When AuNiF6 [R-3] is calculated with r2SCAN+rVV10, the mean atomic volume is 12 A^3/atom. We ran r2SCAN meta-GGA on InGaNAs [Pmm2] and found that its mean atomic volume is 19 A^3/atom. When Co4Ni3Cu [P2/m] (under uniaxial strain of +1% in the [010] direction) is calculated with EAM (force field), the strain energy per atom is 0.656 meV per atom and the uniaxial stress (tension positive) is 1.843 GPa. We ran SG4 on Ir7Hg [Fm-3m] and found that its longitudinal wave speed cL in a polycrystal is 5.092 km/s, its transverse wave speed cT in a polycrystalline solid is 2.771 km/s and its θD from the mean sound velocity is 376.1 K. When RuIr4Si5 [Cmmm] is calculated with PET-OMat-S (machine-learned potential), the heat of formation is -0.4 eV atom⁻¹. We ran HSE06+D3 on C18H16Cl2N4O2S2 [P-1] and found that its lattice parameter a is 6.016 Å, its b lattice parameter is 8.712 Å, its unit-cell parameter c is 9.290 Å, its density is 1.559 g/cc and its mean nearest-neighbour distance is 1.179 Å. As measured, C18H16Cl2N4O2S2 (P-1) has a = 6.01, b = 8.79, c = 9.26 Å (single crystal, 300 K, single-crystal X-ray diffraction, on the paper's own axes). We ran SOGGA on Hg5S2Se2Te [C2/m] and found that its DOS within ~0.2 eV of EF is 0.359 states/eV per atom. When Ca2MgO2I2 [C2/m] is calculated with DFT (PBEsol), the heat of formation is -2.3 eV atom⁻¹. We ran OFR2 on CoMgIn3 [Pm-3m] and found that its DOS within ~0.2 eV of EF is 0.528 states/eV per atom. When PbVO3 [P4/mmm] is calculated with r2SCAN meta-GGA, the theoretical bandgap is 0.0 eV. We ran r2SCAN meta-GGA on FrKAgAuTe2 [P3m1] and found that its lattice parameter a is 4.775 Å, its unit-cell parameter c is 10.63 Å, its density is 6.502 g/cc and its mean nearest-neighbour distance is 3.114 Å. We ran r2SCAN meta-GGA on MgHfRh4Zn2 [P4/mmm] (P4/mmm atomic arrangement with 33% mixed pairs) and found that its lattice parameter a is 4.378 Å, its unit-cell parameter c is 6.057 Å, its density is 10.66 g/cc and its mean nearest-neighbour distance is 2.642 Å. We ran MS0 on Pb6MoW3O18 [R3] (remark: doubtful: it includes the strain energy of another functional's geometry) and found that its heat of formation is -1.7 eV atom⁻¹. We ran PBE0@PBE on KH2PO3S [Cm] and found that its theoretical bandgap is 6.8 eV. We ran rVV10 on Sb4TeSe3Cl4 [P3m1] and found that its effective mass of electrons is 0.24 m_0. We ran r2SCAN meta-GGA on Ta8Nb2MnMo [I4/mmm] and found that its theoretical bandgap is 0.0 eV. We ran HSE06 hybrid DFT on Sr3Ta2TiO9 [P-3m1] (under uniaxial strain of -0.8% in the [11-20] direction) and found that its theoretical bandgap is 0.0 eV. We ran r2SCAN meta-GGA on Rb2AuRhF6 [Fm-3m] and found that its mean atomic volume is 17 A^3/atom. We ran MS-PBEl on MgHg2SSe2 [P3m1] and found that its DOS within ~0.2 eV of EF is 0.384 states/eV per atom. We ran r2SCAN meta-GGA on In2GaAs3 [I4/mmm] and found that its DOS within ~0.2 eV of EF is 0.518 states/eV per atom. We ran optB88-vdW on TiTa2NbS8 [P2/m] and found that its theoretical bandgap is 0.0 eV. We ran PBEsol+D3(BJ)+SOC on Ca2AsI [P3m1] (applied [0001]–[1-100] shear of +3.38%) (remark: doubtful) and found that its effective mass of electrons is 0.76 m_0. We ran DFT (PBEsol) on WCr2PtC [P4/mmm] (+1% equibiaxial strain in (001), other strain components zero) and found that its DOS within ~0.4 eV of EF is 0.921 states/eV per atom, its largest single-site spin moment (m_max) is 0.838 μ_B, its strain energy per atom is 4.881 meV per atom and its mean in-plane stress (negative in compression) is 6.238 GPa. When C3H3BrN2O3 [P21/m] (+1% isotropic strain within the (100) plane) is calculated with r2SCAN+D3(BJ), the effective mass of electrons is 4.50 m_0. When Ca2PtNi3 [R-3m] is calculated with HSE06 hybrid DFT, the elastic modulus C33 is 184.1 GPa, the elastic modulus C44 is 46.79 GPa, the Poisson's ratio (Voigt–Reuss–Hill average) is 0.305, the longitudinal wave speed cL in a polycrystal is 4.662 km/s, the transverse wave speed cT in a polycrystalline solid is 2.468 km/s and the θD from the mean sound velocity is 325.2 K. We ran MS-PBEl on Co2PtSiGe [Amm2] (at 6 GPa) and found that its net spin moment is 0.0 μB per atom. We ran r2SCAN meta-GGA on AlBiO3 [C2/m] (+1% isotropic strain within the (001) plane) and found that its mean atomic volume is 12 A^3/atom. We ran DFT (PBEsol) on Ti3Re8Al [P3m1] (+1.5% isotropic strain within the (0001) plane) and found that its strain energy per atom is 8.755 meV per atom and its mean in-plane stress (negative in compression) is 5.898 GPa. We ran HSE06 hybrid DFT on GeSiC [I-4m2] (+3% equibiaxial strain in (001), other strain components zero) and found that its theoretical bandgap is 0.5 eV. When Ga5AsSb4 [I-4] is calculated with DFT (PBEsol), the compression modulus is 54 GPa. When SrAuIn2Ge [I4mm] is calculated with r2SCAN meta-GGA, the DOS within ~0.2 eV of EF is 0.234 states/eV per atom. When Pt2PdNiSi4 [Pm] is calculated with BLYP, the heat of formation is -0.4 eV atom⁻¹.